PET-OMat-S (machine-learned potential) predicts that Ge3Si3Sn2 [Cm] has a Debye temperature Θ_D from the average sound velocity of 320.6 K.

DFT-PBE gives GePt2Si [Pmma] an atomic volume of 15.6 Å^3/atom.

DFT-PBEsol predicts that NiSi2Ti [Pmn21] (+1.6% (001) biaxial strain, out-of-plane dimension fixed) has an average DOS within approximately ±0.2 eV of the Fermi level of 0.385 states/eV per atom, a strain energy per atom of 7.499 meV atom⁻¹ and a mean in-plane normal stress in the tension-positive convention of 5.928 GPa.

vdW-DF-cx predicts that CHf2N2Ti [P-3m1] has a calculated bandgap of 0.00 eV.

DFT (r2SCAN) predicts that CsCl-type nickel monoaluminide (ε_biax = +1% in the (001) plane) has an average DOS within approximately ±0.2 eV of the Fermi level of 0.405 states/eV per atom, an avg. Fermi velocity v_F of 7.499 10⁵ m/s, a strain energy per atom of 0.850 meV atom⁻¹ and a mean in-plane normal stress in the tension-positive convention of 1.479 GPa.

DFT-PBE gives NbZrN2 [P3m1] (+2.25% shear strain between [0001] and [1-100]) an average DOS within approximately ±0.2 eV of the Fermi level of 0.709 states/eV per atom and an avg. Fermi velocity v_F of 2.876 10⁵ m/s.

DFT-PBE gives Al2LuO6Y [Pmma] a calculated bandgap of 4.51 eV.

DFT-PBEsol gives B12GeC2 [Cm] (-2.4% uniaxial strain along [001]) an electron band mass of 0.45 m₀.

DFT-PBE gives a 2D form of S7SeTi4 a work function of 5.61 eV.

PW91 predicts that silver niobium oxide [Fd-3m] (remark: doubtful) has a harmonic average of the effective mass of holes over crystal directions of 1.030 m₀.

DFT (r2SCAN) gives In2NiO4 [Fd-3m] an atomic volume of 12.6 Å^3/atom.

DFT (r2SCAN) gives AsIn3PSb [Cm] (under uniaxial strain of -1.5% in the [100] direction) an atomic volume of 29.4 Å^3/atom.

When unstrained CoFe (Pm-3m) is measured, the volume is 11.66 Å³/atom (diffraction). EAM (force field) gives CoFe [Pm-3m] (under uniaxial strain of -2% in the [111] direction) an atomic volume of 11.2 Å^3/atom.

DFT-PBEsol predicts that Mg5Se6Zn [P4/mmm] has a lowest optical phonon frequency at Γ (imaginary shown as negative) of -43.46 cm^-1.

Measurements on YTaO4 (C2/c) at ambient pressure find a band gap of 5.0 eV (transmittance). HSEsol gives YTaO4 [P-4m2] (at 2 GPa) a calculated E_g (direct) of 4.279 eV.

DFT (r2SCAN) gives PtPdSi2 [Pmn21] (+3% uniaxial strain along [010], other dimensions held) an average DOS within approximately ±0.2 eV of the Fermi level of 0.235 states/eV per atom, a strain energy per atom of 10.49 meV atom⁻¹ and an axial stress under uniaxial loading (tensile positive) of 7.130 GPa.

RPBE gives CN2Nb3 [P-3m1] an average DOS within approximately ±0.4 eV of the Fermi level of 0.433 states/eV per atom.

DFT-PBEsol predicts that Y2Re4GaGeC2 [Amm2] has an atomic volume of 15.8 Å^3/atom.

DFT-PBE predicts that tungsten dinitride [P-6m2] (+2% axial strain along [1-100] at fixed cross-section) has an ε(0) of 14.1.

DFT (LDA) gives half-Heusler FeSbTa an electron band mass of 0.34 m₀.

DFT (LDA) predicts that Mo2S7SeW2 [Pm] has a calculated E_g (direct) of 1.311 eV.

PBE+D3(BJ) predicts that C3GePb4 [Amm2] has an average DOS within approximately ±0.2 eV of the Fermi level of 0.161 states/eV per atom.

MACE-MPA-0+D3(BJ) (machine-learned potential) gives Al2BGaN4 [P-6m2] (under 4 GPa pressure) an atomic volume of 10.3 Å^3/atom.

When LiNiO2 (R-3m) is measured, the highest zone-centre phonon is 545 cm⁻¹ (powder, Raman scattering). CHGNet 0.3.0 (machine-learned potential) gives lithium nickelate [P4/mmm] (remark: without LO-TO splitting) a highest phonon wavenumber at q = 0 (without LO–TO splitting) of 490 cm^-1.

MACE-MPA-0 (machine-learned potential) predicts that HgBiO2 [R-3m] (remark: doubtful: it includes the strain energy of another functional's geometry) has a formation energy from the elements of -0.77 eV atom⁻¹.

DFT (r2SCAN) predicts that BrNi2P [P-6m2] has a formation energy from the elements of -0.24 eV atom⁻¹.

HSE06@PBE gives a 2D form of NbReS6W (uniaxial ΔL/L_0 = -1% along the in-plane direction orthogonal to a shortest lattice vector) (remark: doubtful: the step to a band edge, which was taken from another method's bands, may not hold here) an electron affinity (EA) of 4.07 eV.

PBE0@PBE predicts that O5SnW [Pmn21] (under uniaxial strain of -3.6% in the [001] direction) has a calculated E_g (direct) of 3.508 eV.

SCAN predicts that MoReTe4 [P-6m2] (under 2 GPa pressure) has an average DOS within approximately ±0.2 eV of the Fermi level of 0.590 states/eV per atom.

Experiment gives HfO2 (P21/c) a volume of 11.53 Å³/atom (diffraction). DFT (LDA) predicts that HfO2 [P42/nmc] has an atomic volume of 10.6 Å^3/atom.

DFT-PBE gives HfLi5P3 [C2/c] (remark: doubtful) an electron band mass of 0.46 m₀.

In the lab, unstrained SiO2 (P42/mnm) shows a highest zone-centre phonon of 966.2 cm⁻¹ (Raman). non-SCC DFTB (tight binding) predicts that silicon dioxide [P6322] (ε_biax = +2.4% in the (0001) plane) (remark: without LO-TO splitting) has a highest phonon wavenumber at q = 0 (without LO–TO splitting) of 1242 cm^-1.